DFT results

compound, symmetry, case, theory, result, lab value
tetragonal FrLi2I3, "P-4m2, No. 115", -, r²SCAN with spin–orbit coupling, spin-splitting energy ΔE (VB) 9 meV; spin-splitting parameter α of the valence band 0.14 eV Å; conduction-band spin splitting 0.00 meV, -
hexagonal ZrFe6Sn6, "P6/mmm, No. 191", -, DFT (r2SCAN), "intraband plasma frequency 1.11 eV; root mean square (RMS) electron velocity on the Fermi surface 2.00 ×10⁵ m/s; resistivity–mean free path product (ρλ) 100 ×10⁻¹⁶ Ω m²; ħω_p,min 1.05 eV; Drude plasma energy (maximum over directions) 1.23 eV; product of bulk resistivity and mean free path (ρ_0λ) along the optimal axis 90.5 ×10⁻¹⁶ Ω m²", -
tetragonal SrNiSi3, "I4mm, No. 107", -, DFT (r2SCAN), Sr-site V_zz 2.48 ×10²¹ V/m²; EFG asymmetry (Sr) 0.00; magnitude of the Sr quadrupole coupling constant 18.3 MHz; highest Sr NQR frequency 3.05 MHz; Ni-site V_zz -1.69 ×10²¹ V/m²; EFG asymmetry (Ni) 0.00, -
anti-Th3P4-type Y4Sb3, -, -, r²SCAN+rVV10, per-atom electron population of the occupied Y(4d) states 2.2; mean energy of the filled yttrium 4d states measured from the Fermi level -2.45 eV; per-atom electron population of the occupied Sb(5s) states 1.5; mean energy of the filled antimony 5s states measured from the Fermi level -9.92 eV; per-atom electron population of the occupied Sb(5p) states 3.8; mean energy of the filled antimony 5p states measured from the Fermi level -3.14 eV, -
TlCr2Br6, P-31m, -, hybrid DFT (HSE06), magnitude of the largest Cr magnetic moment within atomic spheres 3.30 Bohr magnetons, -
Li3TbEr2Se6, C2/m, -, DFT (r2SCAN), Li–Se nearest-neighbor distance 2.81 angstrom; Er–Se nearest-neighbor distance 2.83 angstrom; Tb–Se nearest-neighbor distance 2.86 angstrom, -
Y2PdCu4Ga3, P-4m2, -, DFT (r2SCAN), Y 4d contribution to N(E_F) in states per eV per Y atom 0.95; Pd 4d contribution to N(E_F) in states per eV per Pd atom 0.26; Cu 3d contribution to N(E_F) in states per eV per Cu atom 0.13; Ga 4s contribution to N(E_F) in states per eV per Ga atom 0.048; Ga 4p contribution to N(E_F) in states per eV per Ga atom 0.60, -
orthorhombic InAlP2Se8, "P222, No. 16", -, r²SCAN+rVV10, electron effective mass along the b axis 2.1 m_0; electron effective mass m_e* along the a direction 3.9 m_0; effective electron mass in the c direction 4.4 m_0, -
orthorhombic TaPt, "Pmma, No. 51", -, DFT (r2SCAN), volume scaling exponent of the magnetic moment 1.38; bulk modulus 262 GPa, -
cubic Y4RuIn, "F-43m, No. 216", 99Ru Mössbauer spectrum, DFT (r2SCAN), Ru isomer shift δ (vs. Ru metal) 0.20 mm/s; Ru quadrupole coupling constant 0.52 mm/s; Ru-site V_zz 6.74 ×10²¹ V/m²; EFG asymmetry (Ru) 0.00, -
monoclinic Fe3CuSb8, "P2/m, No. 10", -, DFT (r2SCAN), mean atomic volume 21.4 A^3/atom, -
tetragonal BaAu2ZnIn, "I-4m2, No. 119", -, DFT (r2SCAN), per-atom electron population of the occupied In(5s) states 1.6; mean energy of the filled indium 5s states measured from the Fermi level -5.49 eV; per-atom electron population of the occupied In(5p) states 2.7; mean energy of the filled indium 5p states measured from the Fermi level -2.98 eV, -
monoclinic Ca2Ir2InGe3, "Cm, No. 8", -, DFT (r2SCAN), In-site V_zz 9.93 ×10²¹ V/m²; EFG asymmetry (In) 0.26; magnitude of the In quadrupole coupling constant 185 MHz; highest In NQR frequency 30.7 MHz, -
cubic Ga4Sb3As, "P-43m, No. 215", -, r²SCAN+rVV10, per-atom electron population of the occupied Ga(4s) states 1.1; centroid of the occupied Ga 4s PDOS (E_VBM = 0) -7.05 eV; per-atom electron population of the occupied Ga(4p) states 2.0; per-atom electron population of the occupied Sb(5s) states 1.4; centroid of the occupied Sb 5s PDOS (E_VBM = 0) -9.65 eV; per-atom electron population of the occupied Sb(5p) states 3.4, -
orthorhombic Sr2MnSnSe5, "Cmc21, No. 36", -, r²SCAN+rVV10 shifted to the HSE06 gap, refractive index in the long-wavelength limit 2.88; clamped-ion dielectric permittivity ε(∞) 8.28; refractive index n (λ = 589 nm) 3.03; optical anisotropy Δn in the long-wavelength limit 0.091; birefringence (λ = 589 nm) 0.317; photon energy hν at the 1 per micron onset of direct absorption 0.76 eV, -
orthorhombic YSc2RhAl3Si2, "Amm2, No. 38", -, DFT (r2SCAN), E_form -0.90 eV per atom, -
tetragonal Sr3V5O12, "I41/acd, No. 142", -, r²SCAN+U, electron DOS mass m_de 9.1 m_0; effective DOS N_c (T = 300 K) 6.9e+20 cm^-3; energy offset of the next same-spin conduction band 0.00 eV; energy separation to the opposite-spin conduction band minimum 1.03 eV; hole mass 10 m_0; valence band DOS mass 8.1 m_0, -
rhombohedral Cs2NaSc3F12, "R-3m, No. 166", -, DFT (r2SCAN), E_form -3.87 eV per atom, -
monoclinic C3H4N6O, "P21/c, No. 14", -, r²SCAN+rVV10, stiffness matrix element C44 12.8 GPa; stiffness matrix element C55 4.1 GPa; stiffness matrix element C66 7.6 GPa; stiffness matrix element C15 0.9 GPa; stiffness matrix element C25 -2.1 GPa; stiffness matrix element C35 -2.1 GPa, -
orthorhombic Sc2CuGa3, "Pmm2, No. 25", -, DFT (r2SCAN), R(450 nm) 44 %; R(550 nm) 50 %; R(633 nm) 54 %; R(650 nm) 54 %, -
rhombohedral Ba2PAt, "R-3m, No. 166", -, DFT (r2SCAN), "bandgap (r2SCAN, SOC not included) 1.57 eV", -
orthorhombic BaSr6Mg, "Amm2, No. 38", -, DFT (r2SCAN), magnetization M 0.02 μB/atom, -
monoclinic C13H12N2O4, "P21, No. 4", -, r²SCAN+rVV10, electron DOS mass m_de 6.9 m_0; effective DOS N_c (T = 300 K) 4.5e+20 cm^-3; energy separation between the two lowest conduction bands 0.00 eV; hole mass 9.6 m_0; valence band DOS mass 8.7 m_0; N_v at 300 K 6.4e+20 cm^-3, -
rhombohedral Hf2Ni3Sn2, "R3m, No. 160", -, DFT (r2SCAN), DOS(E_F) 0.40 per eV per atom, -
Na4FeO3, Cc, -, r²SCAN+U, mean combined spin moment of each Fe atom and the polarization it induces 4 Bohr magnetons, -
trigonal Bi2SbSe3, "P-3m1, No. 164", -, r²SCAN+rVV10, DOS(E_F) 0.041 per eV per atom, -
orthorhombic Na2W2O7, "Cmce, No. 64", -, DFT (r2SCAN), mean atomic volume 14.3 A^3/atom, volume = 14.36 Å³/atom (diffraction)
C20H28Cu3N4O16, P-1, -, r²SCAN+rVV10, mean N Bader volume 12.7 Å3; mean H Bader volume 4.5 Å3; mean Cu Bader volume 9.5 Å3; mean C Bader volume 8.4 Å3; mean O Bader volume 16.9 Å3, -
orthorhombic LiTlTeS3, "Cmcm, No. 63", -, DFT (r2SCAN), real part ε_1 of the complex permittivity for 633 nm light 16; imaginary permittivity ε″ at 633 nm 6.9, -
rhodochrosite (MnCO3), "R-3c, No. 167", -, r²SCAN+U, theoretical min. direct gap 4.53 eV, -
triclinic TlPdH2F8, "P-1, No. 2", -, hybrid DFT (HSE06), magnitude of the largest Pd magnetic moment within atomic spheres 0.61 Bohr magnetons, -
triclinic AgV4O10, "P1, No. 1", -, r²SCAN+U shifted to the HSE06 gap, refractive index for 589 nm light polarised at an angle of 3° to the b-axis 2.13; RI at 589 nm (close to the ab-plane normal) 2.57; index of refraction for 589 nm light polarized perpendicular to the bc-plane 3.91, -